First-principles data

r2SCANh predicts that Zn4Se3S [P-43m] has a static dielectric constant of 9. PBEsol gives orthorhombic Y4BS3 [Cmmm, #65] a density of 4.77 g/cm³, an energy above competing phases of 28 meV/atom and a states at Fermi level of 0.31 per eV per atom. r2SCAN+D4 gives the orthorhombic zirconium telluride ZrTe3(0 1 0) surface [Cmcm, #63] a surface energy of 0.1 J/m². PBEsol predicts that orthorhombic KHg2 intermetallic [Imma, #74] has a shear modulus of 7 GPa and a Young's modulus of 20 GPa. r2SCAN+U predicts that orthorhombic AlTiBO5 [Pnnm, #58] has a formation energy of -3.1 eV per atom. r2SCAN+U predicts that the α-NaCoO2(10-17) surface (no spin) has a surface energy of 1.4 J/m². r2SCAN+rVV10 gives tetragonal MgHg2In6P5S4 [I-4m2, #119] a bulk modulus of 62 GPa. r2SCAN gives orthorhombic Ho4CSe3 [Cmmm, #65] (remark: 4f moments left out) a magnetic moment of 0.0 μB per atom. PBEsol gives tetragonal lithium gold tin antimonide Li2Au2SnSb [P-4m2, #115] a density of 8.64 g/cm³ and a states at Fermi level of 0.39 per eV per atom. strained cells' stresses (r2SCAN+rVV10) predicts that NaAlTe3 [Pnma] (temperature: 600, bands: hse06, carriers: electrons, doping: 19) has a longitudinal modulus, as AMSET was given it of 40 GPa. r2SCAN+rVV10 predicts that rhombohedral TiGeCl6 [R3, #146] has a density of 2.84 g/cm³, an energy above competing phases of 50 meV/atom and a cohesive energy of 3.60 eV/atom. PBEsol gives SrTaS3 [Pnma] a volume of 20 Å³ per atom. r2SCAN predicts that BaLa4O6 [Cmcm] has a width of the clear window above the lowest plasmon of 0.02 eV, a width of the hyperbolic range of photon energy of 0.83 eV, a chroma C* of 21, a lightness L* of 40, a redness a* of 19 and a yellowness b* of 10. r2SCAN-L gives trigonal magnesium beryllium phosphide MgBe2P2 [P-3m1, #164] (element: P) a mean shielding of ³¹P of 727 ppm and a spread of ³¹P's shielding between its sites of 0 ppm. HSE06 gives ilmenite-type ZnTiO3 [R-3, #148] a calculated least direct gap of 4.88 eV, a density of 5.19 g/cm³ and an energy above competing phases of 25 meV/atom. Measurements on it find a band gap of 3.06 eV and a density of 5.12 g/cm³ (298 K). r2SCAN predicts that Cs2SnGe [P-42c] has a volume of 45 Å³ per atom. r2SCAN gives Li2BaTe2 [Pnma] a calculated least direct gap of 2.14 eV. HSE06 gives monoclinic MoGeAs [C2/m, #12] a density of 8.13 g/cm³ and an energy above competing phases of 72 meV/atom. LDA gives Ba2ScPaO6 [C2/m] a calculated least direct gap of 3.51 eV and a calculated band gap with spin-orbit coupling of 3.16 eV. HSE06 gives Gd3GaO6 [Cmc21] (remark: without scattering by spins) a lattice thermal conductivity along a at 300 K by the Boltzmann equation in HSE06 of 4.04 W/(m K), a lattice thermal conductivity along b at 300 K by the Boltzmann equation in HSE06 of 3.16 W/(m K), a lattice thermal conductivity along c at 300 K by the Boltzmann equation in HSE06 of 5.23 W/(m K), a mean lattice thermal conductivity with one isotope of each element at 300 K by the Boltzmann equation in HSE06 of 4.16 W/(m K) and a lattice thermal conductivity in its best direction at 300 K by the Boltzmann equation in HSE06 of 5.23 W/(m K). As measured, it has a thermal conductivity of 3.2 W/(m K) (polycrystal, 98% dense, 295 K, laser flash). DD-RSH-CAM with spin-orbit coupling gives orthorhombic indium sulfide InS [Pnma, #62] a calculated band gap of 2.7 eV. When InS (orthorhombic, Pnnm) is measured, the band gap is 1.9 eV. r2SCAN gives rhombohedral Au3AsS3 [R3c, #161] (temperature: 600, carriers: electrons, doping: 19) a mobility of electrons at 600 K by AMSET along the second-best axis of 97 cm²/(V s), a share of polar phonons in the pure crystal's scattering of electrons at 600 K of 80 %, a rate at which polar phonons scatter electrons in the pure crystal at 600 K of 29.6 per ps, a mobility with 10¹⁹ electrons per cm³ at 600 K by AMSET of 65 cm²/(V s), a conductivity with 10¹⁹ electrons per cm³ at 600 K by AMSET of 104 S/cm and a peak power factor with electrons at 600 K by AMSET along the best axis of 52.8 μW/(cm K²). r2SCAN predicts that trigonal scandium aluminum nitride ScAl20N19 [P3m1, #156] has a formation energy of -1.5 eV per atom. r2SCAN+rVV10 predicts that rhombohedral Mg3Si(BO3)2(CO3)2 [R-3, #148] has a bulk modulus of 151 GPa.